Computed values

## C38-type manganese aluminum germanide, (001) biaxial strain, ε = -1.5%
DFT-HSE06 results
calculated band gap: 0.00 eV
experimental value: unstrained MnAlGe (P4/nmm): band gap = 0 eV (metallic, no gap)